DFT results

CoPd5 intermetallic (Cmmm) | DFT-PBEsol | longitudinal wave velocity of the polycrystalline aggregate: 5.124 km s⁻¹ | transverse sound velocity vt of the polycrystalline aggregate: 2.554 km s⁻¹ | θD^el: 353.8 K
magnesium cadmium zinc oxide Mg2CdZnO4 (P4mm) | MACE-MPA-0+D3(BJ) (machine-learned potential) | C44: 63.52 GPa | Poisson's ratio (Voigt–Reuss–Hill average): 0.332 | longitudinal wave velocity of the polycrystalline aggregate: 6.209 km s⁻¹ | transverse sound velocity vt of the polycrystalline aggregate: 3.115 km s⁻¹ | θD^el: 471.7 K
AlB3NAs3 (Pm) | DFT-r2SCAN | near-Fermi-level density of states (DOS, window half-width ≈ 0.2 eV): 0.211 states/eV per atom
CdCuAgGeS4 (I-4) | r2SCAN+rVV10 | volume: 21.0 A^3/atom
PdCuAl2 (Fm-3m) | AM05 | volume: 13.5 A^3/atom
alpha-tungsten carbide, +6.75% shear strain between [0001] and [11-20] | DFT-PBEsol (remark: without LO-TO splitting) | highest phonon wavenumber at q = 0 (without LO–TO splitting): 691 cm^-1
ZrRhPdAl (F-43m) | PET-MAD-S 1.6 (machine-learned potential) | volume: 16.1 A^3/atom
BaSiTeO6 (P-6c2) | mBEEF | formation enthalpy: -2.40 eV atom⁻¹
yttrium zirconium fluoride YZrF6 (Fm-3m), +0.5% uniaxial strain along [110] | r2SCAN+rVV10 | volume: 19.5 A^3/atom
ordered Sc0.5Al0.5N (C2/m), +1% uniaxial strain along [100] | TM | total energy per atom referenced to zero strain: 1.252 meV/atom | uniaxial stress (tension positive): 4.424 GPa
AgF2H (P63/mmc), +1.5% shear strain between [1-100] and [0001] | rev-vdW-DF2 | τ: 0.067 GPa
ordered Zn0.25Cd0.75Se (Amm2) | DFT-HSE06 | frequency of the highest optical mode at Γ in the computed cell: 202.0 cm^-1 | mixing enthalpy with respect to P42/mnm CdSe and P42/mnm ZnSe: 12.17 meV/atom
ordered Mg0.5Zn0.5Se (P3m1), at 4.5 GPa | LAK | volume: 23.5 A^3/atom
Cu2Ga2Se3Te (C2), +2.4% shear strain between [100] and [010] | DFT-HSE06 | lowest zone-center optical phonon frequency (negative if imaginary): 61.52 cm^-1
Ti3Ru (Fm-3m) | DFT-PBEsol | magnetic moment: 0.27 Bohr magnetons per atom
cadmium sulfide (R3m), +0.75% biaxial strain in the (0001) plane | DFT-PBEsol (remark: without LO-TO splitting) | highest phonon wavenumber at q = 0 (without LO–TO splitting): 292 cm^-1; vs lab value: CdS (F-43m): highest zone-centre phonon 246 cm⁻¹ (film, 4.1 nm, 100 K, in situ resonant Raman)